First-principles data

Within DFT-r2SCAN, Pa3Pt3Bi4 (space group I-43d) is found to have a calculated least direct gap of 0.28 eV.

Experimentally, CoCl2 (R-3m) has an optical gap of 3.35 eV (single crystal, charge-transfer absorption edge). CoCl2 (space group Fd-3m) was studied in DFT-HSE06, where its calculated least direct gap equals 3.84 eV.

Within DFT-HSE06, GaAlCl4 (space group Pnna) is found to have a calculated least direct gap of 5.41 eV.

MgS (space group Pm-3n) was studied in DFT-HSE06, where its calculated least direct gap equals 4.07 eV.

Within DFT-r2SCAN, SbCN3 (space group R-3c) is found to have a calculated least direct gap of 1.56 eV.

Experiment gives ZrS3 (P21/m) a smallest direct gap of 2.57 eV (ZrSe3 type, single crystal, E perpendicular to b, optical absorption) and a density of 3.82 g/cm³. Within HSEsol, ZrS3 (space group P21/m) is found to have a calculated least direct gap of 1.94 eV, a density of 3.74 g/cm³ and an energy above competing phases of -110 meV/atom.

Within DFT-HSE06, RbBi2F7 (space group C2/m) is found to have a calculated least direct gap of 6.56 eV.

Hf7O11N2 (space group P1) was studied in DFT-HSE06, where its calculated least direct gap equals 5.12 eV.

In the lab, Cu2ZnGeTe4 (stannite, I-42m) shows a density of 6.067 g/cm³ (300 K, X-ray). Within HSEsol, kesterite Cu2ZnGeTe4 is found to have a calculated least direct gap of 0.85 eV, a density of 6.07 g/cm³ and an energy above competing phases of -9 meV/atom.

Within DFT-r2SCAN, MgAlO(PO4) (space group P21/c) is found to have a calculated least direct gap of 5.96 eV.

Ca2AlCl7 (space group C2) was studied in DFT-HSE06, where its calculated least direct gap equals 6.37 eV.

Within DFT-HSE06, BHS (space group Cc) is found to have a calculated least direct gap of 4.56 eV.